{"compound": "Ga4ZnMgO8", "space_group": "F-43m", "method": "MACE-MPA-0 (machine-learned potential)", "longitudinal wave speed cL in a polycrystal [km s⁻¹]": 6.896, "vt (polycrystal) [km s⁻¹]": 3.637, "Debye characteristic temperature from elastic data [K]": 548.1}
{"compound": "BaSrZr2O6", "space_group": "Fm-3m", "method": "SevenNet-l3i5 (machine-learned potential)", "longitudinal wave speed cL in a polycrystal [km s⁻¹]": 6.958, "vt (polycrystal) [km s⁻¹]": 3.978, "Debye characteristic temperature from elastic data [K]": 532.4}
{"compound": "Ni4MoTi", "space_group": "F-43m", "method": "PET-OMat-S (machine-learned potential)", "longitudinal wave speed cL in a polycrystal [km s⁻¹]": 6.141, "vt (polycrystal) [km s⁻¹]": 3.292, "Debye characteristic temperature from elastic data [K]": 473.2}
{"compound": "Hf4CN3", "space_group": "Pm-3m", "method": "PET-MAD-S 1.6 (machine-learned potential)", "longitudinal wave speed cL in a polycrystal [km s⁻¹]": 5.805, "vt (polycrystal) [km s⁻¹]": 3.389, "Debye characteristic temperature from elastic data [K]": 490.8}
{"compound": "B1 ScN", "method": "DFT (PBE)", "longitudinal wave speed cL in a polycrystal [km s⁻¹]": 9.771, "vt (polycrystal) [km s⁻¹]": 6.041, "Debye characteristic temperature from elastic data [K]": 878.1, "measured": "Debye temperature = 721 K"}
{"compound": "Ag", "space_group": "Fm-3m", "method": "EAM (force field)", "longitudinal wave speed cL in a polycrystal [km s⁻¹]": 3.820, "vt (polycrystal) [km s⁻¹]": 1.871, "Debye characteristic temperature from elastic data [K]": 242.8, "measured": "longitudinal speed of sound = 3.65 km/s (polycrystal, 295 K), transverse speed of sound = 1.59 km/s (polycrystal, 293 K), Debye temperature = 226 K (fcc, calorimetric, low-temperature limit)"}
{"compound": "Au", "method": "CHGNet 0.3.0 (machine-learned potential)", "longitudinal wave speed cL in a polycrystal [km s⁻¹]": 2.555, "vt (polycrystal) [km s⁻¹]": 0.654, "Debye characteristic temperature from elastic data [K]": 84.64, "measured": "longitudinal speed of sound = 3.24 km/s (polycrystal, 295 K), transverse speed of sound = 1200 m/s (293 K, hard drawn), Debye temperature = 175 K (from electrical resistivity)"}
{"compound": "Cd7Pd3", "space_group": "Im-3m", "method": "PET-OMat-S (machine-learned potential)", "longitudinal wave speed cL in a polycrystal [km s⁻¹]": 2.871, "vt (polycrystal) [km s⁻¹]": 0.852, "Debye characteristic temperature from elastic data [K]": 103.4}
{"compound": "cubic CdKF3", "space_group": "Pm-3m", "method": "DFT (PBEsol)", "longitudinal wave speed cL in a polycrystal [km s⁻¹]": 4.731, "vt (polycrystal) [km s⁻¹]": 2.322, "Debye characteristic temperature from elastic data [K]": 302.8}
{"compound": "SnSi4Ge5", "space_group": "Cm", "method": "GFN1-xTB (tight binding)", "longitudinal wave speed cL in a polycrystal [km s⁻¹]": 5.443, "vt (polycrystal) [km s⁻¹]": 2.939, "Debye characteristic temperature from elastic data [K]": 339.0}
{"compound": "GaAlY6C2", "space_group": "Fm-3m", "method": "PET-MAD-S 1.6 (machine-learned potential)", "longitudinal wave speed cL in a polycrystal [km s⁻¹]": 6.078, "vt (polycrystal) [km s⁻¹]": 3.722, "Debye characteristic temperature from elastic data [K]": 430.0}
{"compound": "rock-salt LaAs", "space_group": "Fm-3m", "method": "DFT (PBEsol)", "longitudinal wave speed cL in a polycrystal [km s⁻¹]": 4.585, "vt (polycrystal) [km s⁻¹]": 2.659, "Debye characteristic temperature from elastic data [K]": 285.9}